1. Mg6ZnSe7 (space group R-3m, #166): DFT (PBE) calculated direct band gap 1.403 eV
2. lithium gallate (space group P4/mmm, #123): PBEsol+D3(BJ) electron effective mass 0.16 m_e
3. Al2GaAs3 (space group I-4m2), +3% biaxial strain in the (110) plane: GFN1-xTB (tight binding) E_strain 9.191 meV atom⁻¹, mean in-plane stress σ∥ (positive = tensile) 2.085 GPa
4. rock-salt vanadium carbide (space group Fm-3m, #225): MACE-MPA-0 (machine-learned potential) compression modulus 352 GPa
5. VNbO4 (space group Cmmm, #65): DFT (PBEsol) a 6.571 Å, b-axis length 6.665 Å, lattice parameter c 2.951 Å, D_calc 5.342 g cm⁻³, mean nearest-neighbor separation 1.970 Å, shortest V–X distance (X in the first shell) 1.960 Å
6. ZrGe3O8 (space group C222, #21): GW (G0W0@PBE) calculated direct band gap 4.176 eV
7. cubic SrZrO3 (space group Pm-3m): GW (G0W0@LDA) calculated direct band gap 5.516 eV
8. Ge2BiGaS5 (space group P3m1): GW (G0W0@PBE) calculated direct band gap 0.770 eV
9. PdPtSbPb (space group P3m1, #156): PET-MAD-S 1.6 (machine-learned potential) C44 33.68 GPa, Poisson's ratio from the Hill-averaged bulk and shear moduli 0.368, polycrystalline longitudinal elastic wave velocity vl 3.349 km/s, polycrystalline shear wave velocity 1.529 km/s, Debye temperature (elastic) 184.4 K
10. wurtzite zinc oxide, biaxially strained by -0.8% in the (0001) plane: DFT (PBEsol) mean atomic volume 11.7 Å³/atom; vs experiment: unstrained ZnO (P63mc): volume = 11.80 Å³/atom (diffraction)
11. Sn3SSe2 (space group P-3m1, #164): DFT (PBE) D_calc 5.655 g cm⁻³, mean nearest-neighbor separation 2.977 Å, a 4.229 Å, lattice parameter c 10.35 Å, average Sn-site bond length (6 nearest neighbors) 2.990 Å
12. BiSb3Te6, 2D sheet: DFT (PBE) electron effective mass 0.10 m_e